Simulation summary

We ran PBEsol on tetragonal Ti2CaSrO6 (space group I-42m) and found that its length of lattice vector a is 5.405 Å and its unit-cell parameter c is 7.805 Å.

We ran PBEsol on a carbon atom occupying a germanium lattice site (site 4 of 4) in monoclinic Ge2STe (space group Cm) (1/16 substitution) and found that its length of lattice vector a is 7.131 Å, its lattice parameter b is 3.954 Å, its unit-cell parameter c is 13.00 Å, its mean distance between the dopant and its 6 nearest neighbours is 2.806 Å and its relative change in volume per atom is -1.532 %.

When orthorhombic Al5Cu3 (space group Pmm2) is calculated with PBE, the length of lattice vector a is 3.804 Å, the lattice parameter b is 5.636 Å and the unit-cell parameter c is 5.392 Å.

When monoclinic SbGaSe2Te (space group Pm) is calculated with PBE+D3(BJ), the length of lattice vector a is 6.893 Å, the lattice parameter b is 3.906 Å, the unit-cell parameter c is 9.630 Å, the density is 6.275 g/cm³, the ⟨d_NN⟩ is 2.740 Å and the β angle of the conventional unit cell is 103.2 °.

When a gallium atom occupying a silicon lattice site (site 3 of 4) in orthorhombic TiHfSi4 (space group Amm2) (12.5% Ga-doped) is calculated with PBEsol, the length of lattice vector a is 3.608 Å, the lattice parameter b is 3.611 Å, the unit-cell parameter c is 13.88 Å, the mean distance between the dopant and its 8 nearest neighbours is 2.658 Å and the relative change in volume per atom is 0.966 %.

Experimentally, GeI2 (P-3m1) has a = 4.249, c = 6.833 Å (hexagonal, single crystal). We ran rev-vdW-DF2 on CdI2-type germanium diiodide (space group P-3m1) and found that its length of lattice vector a is 4.243 Å and its unit-cell parameter c is 6.924 Å.

We ran PBEsol on hexagonal LaLi4Rb (space group P6/mmm) and found that its length of lattice vector a is 5.233 Å, its unit-cell parameter c is 8.880 Å, its density is 1.988 g/cm³, its ⟨d_NN⟩ is 3.276 Å and its minimum interatomic distance is 3.021 Å.

When a strontium atom occupying a lanthanum lattice site in rhombohedral LAO (25% Sr-doped) is calculated with r2SCAN, the length of lattice vector a is 5.356 Å, the unit-cell parameter c is 13.12 Å, the mean distance between the dopant and its 12 nearest neighbours is 2.694 Å and the relative change in volume per atom is -0.090 %.

We ran PBE on a nitrogen atom occupying a carbon lattice site (next to 3 Si and 1 Ta) in trigonal TaSiC2 (space group P3m1) (ε_biaxial = +4.5%, strain plane (0001) in the ordered-cell basis, N doping level 25%) and found that its length of lattice vector a is 3.365 Å, its unit-cell parameter c is 5.302 Å, its mean distance between the dopant and its 4 nearest neighbours is 2.023 Å and its relative change in volume per atom is -1.825 %.

Experiment gives BaZrS3 (Pnma) a = 7.06, b = 9.981, c = 7.025 Å (on the paper's own axes). When GdFeO3-type barium zirconium sulfide is calculated with r2SCAN, the length of lattice vector a is 7.129 Å, the lattice parameter b is 10.03 Å, the unit-cell parameter c is 7.035 Å, the density is 4.289 g/cm³, the ⟨d_NN⟩ is 2.672 Å and the minimum interatomic distance is 2.546 Å.

We ran r2SCAN on a tin atom occupying an indium lattice site (site 6 of 6) in trigonal In6N5P (space group P3m1) (5.56% Sn-doped) and found that its length of lattice vector a is 3.643 Å, its unit-cell parameter c is 17.89 Å, its mean distance between the dopant and its 4 nearest neighbours is 2.122 Å and its relative change in volume per atom is 0.467 %.

When a (100) film of CoCuAl (about 7 Å thick) is calculated with PBE (remark: doubtful), the length of lattice vector a is 2.868 Å, the lattice parameter b is 8.742 Å, the ⟨d_NN⟩ is 2.444 Å and the vertical height h between the lowest and highest atoms is 5.925 Å.

We ran PBEsol on PdNi (space group C2/m) and found that its length of lattice vector a is 8.772 Å, its lattice parameter b is 2.661 Å, its unit-cell parameter c is 4.438 Å, its density is 10.88 g/cm³, its ⟨d_NN⟩ is 2.510 Å and its β angle of the conventional unit cell is 103.4 °.

We ran PBE on a cobalt atom occupying a nickel lattice site (site 2 of 3) in monoclinic Ni3PtSi4 (space group Pm) (ε_biaxial = -1.2%, strain plane (010) in the ordered-cell basis, Co doping level 16.7%) and found that its length of lattice vector a is 5.225 Å, its lattice parameter b is 3.453 Å, its unit-cell parameter c is 5.696 Å, its mean distance between the dopant and its 10 nearest neighbours is 2.478 Å and its relative change in volume per atom is -0.601 %.

As measured, Sn (Fd-3m) has a = 6.46 Å (gray tin, diamond, 298 K) and a density of 5.76 g/cm³ (grey, 298 K). When diamond cubic tin is calculated with r2SCAN, the length of lattice vector a is 6.559 Å, the density is 5.589 g/cm³, the ⟨d_NN⟩ is 2.840 Å and the minimum interatomic distance excluding H atoms is 2.840 Å.

We ran PBEsol on C substituting for N (site 1 of 3) in Ga5AlN6 (space group P31m) (5.56% C) and found that its length of lattice vector a is 5.490 Å, its unit-cell parameter c is 5.185 Å, its mean distance between the dopant and its 4 nearest neighbours is 1.956 Å and its relative change in volume per atom is 0.639 %.

When an antimony atom occupying a silicon lattice site in 2H-silicon carbide (space group P63mc) (1/18 substitution) is calculated with r2SCAN, the length of lattice vector a is 3.109 Å, the unit-cell parameter c is 5.076 Å, the mean distance between the dopant and its 4 nearest neighbours is 2.092 Å and the relative change in volume per atom is 2.845 %.

When a boron atom occupying a carbon lattice site (site 3 of 3) in trigonal Sn5SiC6 (space group P31m) (1/18 substitution) is calculated with r2SCAN, the length of lattice vector a is 6.039 Å, the unit-cell parameter c is 5.729 Å, the mean distance between the dopant and its 4 nearest neighbours is 2.181 Å and the relative change in volume per atom is 0.815 %.

When C substituting for P (site 2 of 2) in Al4P3As (space group Amm2) (1 in 18) is calculated with r2SCAN, the length of lattice vector a is 3.878 Å, the lattice parameter b is 7.755 Å, the unit-cell parameter c is 10.98 Å, the mean distance between the dopant and its 4 nearest neighbours is 2.003 Å and the relative change in volume per atom is -2.206 %.

We ran PBE on a silver atom occupying a cadmium lattice site (site 2 of 2) in monoclinic Cd2SeSO8 (space group Pm) (1/4 substitution) and found that its length of lattice vector a is 4.957 Å, its lattice parameter b is 6.694 Å, its unit-cell parameter c is 4.984 Å, its mean distance between the dopant and its 6 nearest neighbours is 2.401 Å and its relative change in volume per atom is -0.290 %.

When trigonal PtSnS2Te2 (space group P3m1) is calculated with PBE+D3(BJ), the length of lattice vector a is 3.900 Å, the unit-cell parameter c is 10.44 Å, the density is 7.643 g/cm³, the ⟨d_NN⟩ is 2.661 Å and the mean bond length at the Te site for 3-fold coordination is 2.763 Å.

When a platinum atom occupying an iridium lattice site in tetragonal In5IrLa (space group P4/mmm) (1/4 substitution) is calculated with PBEsol, the length of lattice vector a is 4.690 Å, the unit-cell parameter c is 7.533 Å, the mean distance between the dopant and its 8 nearest neighbours is 2.790 Å and the relative change in volume per atom is 0.407 %.

When trigonal PdTeSe (space group P3m1) is calculated with PBEsol, the length of lattice vector a is 3.899 Å and the unit-cell parameter c is 4.878 Å.

When an antimony atom occupying a sulfur lattice site in trigonal Ga4TeSSe2 (space group P3m1) (1/4 substitution) is calculated with PBE+D3(BJ), the length of lattice vector a is 3.861 Å, the unit-cell parameter c is 15.67 Å, the mean distance between the dopant and its 3 nearest neighbours is 2.604 Å and the relative change in volume per atom is 1.196 %.

We ran PBEsol on a carbon atom occupying a nitrogen lattice site in rock-salt titanium mononitride (1/16 substitution) and found that its length of lattice vector a is 4.210 Å, its mean distance between the dopant and its 6 nearest neighbours is 2.090 Å and its relative change in volume per atom is 0.402 %.

We ran PBEsol on orthorhombic VTiGe2 (space group Pmm2) and found that its length of lattice vector a is 2.903 Å, its lattice parameter b is 4.086 Å, its unit-cell parameter c is 4.998 Å, its density is 6.835 g/cm³, its ⟨d_NN⟩ is 2.629 Å and its mean bond length at the Ge site for 12-fold coordination is 2.767 Å.

When orthorhombic W2Si3Ge (space group Amm2) is calculated with PBE, the length of lattice vector a is 4.609 Å, the lattice parameter b is 4.610 Å, the unit-cell parameter c is 7.970 Å, the density is 10.29 g/cm³, the ⟨d_NN⟩ is 2.627 Å and the minimum interatomic distance is 2.604 Å.

We ran PBEsol on monoclinic ZnN2H4Se (space group P21) and found that its length of lattice vector a is 3.872 Å, its lattice parameter b is 6.386 Å and its unit-cell parameter c is 7.209 Å.

We ran rev-vdW-DF2 on rhombohedral GeSb2Se2Te2 (space group R3m) and found that its length of lattice vector a is 4.169 Å, its unit-cell parameter c is 38.61 Å, its density is 6.253 g/cm³, its ⟨d_NN⟩ is 2.905 Å and its avg. interlayer spacing is 12.87 Å.

Experiment gives TaSi2 (P6222) a = 4.781 Å (hexagonal) and a density of 9.14 g/cm³ (hexagonal, theoretical density). We ran LDA on C40 tantalum disilicide (space group P6222) and found that its length of lattice vector a is 4.738 Å, its unit-cell parameter c is 6.517 Å, its density is 9.322 g/cm³, its ⟨d_NN⟩ is 2.552 Å and its minimum interatomic distance is 2.536 Å.

In experiments on CaF2 (Fm-3m), a = 5.45 Å. We ran PBEsol on fluorite calcium fluoride and found that its length of lattice vector a is 5.427 Å.

In experiments on ZrOS (P213), a = 5.7 Å (cubic) and the density is 4.87 g/cm³ (cubic). When cubic zirconium oxysulfide is calculated with LDA, the length of lattice vector a is 5.637 Å, the density is 5.164 g/cm³, the ⟨d_NN⟩ is 2.228 Å and the minimum interatomic distance is 2.058 Å.